crystal & symmetry & case & method & remark & net spin moment [μB per atom] & experiment \\
\hline
ErNaTe$_2$ & R$\bar{3}$m & - & TASK & - & 0.7 & - \\
Ga$_3$Fe$_{13}$ & Amm2 & - & SCAN & - & 2.1 & - \\
RuLu$_2$LiO$_6$ & C2/m & at the lattice parameters of LiLa$_2$RuO$_6$ & TASK & - & 0.3 & - \\
SnFeLaN & P4/nmm & ↑↓↑↓ spin stacking of (100) planes & GGA-PBEsol & - & 0.0 & - \\
Co$_7$W & Fm$\bar{3}$m & under biaxial strain of -1% in the (001) plane & PBEsol+SOC & - & 0.9 & - \\
MoNa$_3$O$_4$ & I$\bar{4}$2m & at the lattice parameters of Na$_3$CrO$_4$ & LDA & - & 0.1 & - \\
AuFe$_4$Mo & F$\bar{4}$3m & under biaxial strain of -2% in the (001) plane & r²SCAN & doubtful & 1.3 & - \\
OsBaF$_6$ & R$\bar{3}$m & pressure: 2.5 GPa & r²SCAN+D3(BJ)-ATM & - & 0.2 & - \\
RuRbO$_3$ & P2$_1$/c & - & GGA-PBEsol & not the ground state; doubtful & 0.1 & - \\
NbFeBiSrO$_6$ & R3 & under biaxial strain of -1.5% in the (0001) plane & HSE & - & 0.4 & - \\
EuSe$_2$ & Immm & - & PBEsol+SOC & - & 2.0 & EuSe2 (tetragonal, I4/mcm): saturation moment per atom 2.333 μB (single crystal, in a saturating field, 2 K, isothermal magnetisation) \\
ReMnSr$_2$O$_6$ & Fm$\bar{3}$m & - & r²SCAN & doubtful & 0.3 & ReMnSr2O6 (double perovskite, P21/c): saturation moment per atom 0.28 μB (4.2 K, at 5 T) \\
NiPtMoMn & Pmmm & - & r²SCAN & doubtful & 0.2 & - \\
NbCrSr$_2$O$_6$ & Fm$\bar{3}$m & ferromagnetic order & r²SCAN & - & 0.3 & - \\
FeY$_2$C$_2$ & C2/m & - & MS-PBEl & doubtful: the cells may be in different spin or electronic states, so their differences needn't come from the stated change & 0.2 & - \\
SnCr$_2$CdO$_6$ & R3 & - & HSE & - & 0.6 & - \\
Fe$_2$RuTa & P4/mmm & - & LDA & - & 0.4 & - \\
GaFeRbF$_6$ & P312 & - & PBEsol+SOC & - & 0.4 & - \\
CoCrH6 & R-3 & - & HSE & - & 0.4 & - \\
MnZrGe & I4/mmm & ε_[001] = +2.25%, uniaxial & SCAN & - & 0.8 & - \\
Co$_8$WTiTa$_2$ & P$\bar{4}$m2 & pressure: 8 GPa & N12 & - & 0.1 & - \\
In$_3$PtPd$_2$Ti$_3$ & P$\bar{6}$2m & ε_[0001] = +3.6%, uniaxial & GGA-PBEsol & - & 0.1 & - \\
Cu$_2$Ag$_2$EuSrGe$_4$ & C222 & - & HSEsol & - & 0.7 & - \\
Al$_2$CoRh & P4/mmm & P4/mmm-type order, 33% pairs of dissimilar atoms & GGA-PBEsol & - & 0.1 & - \\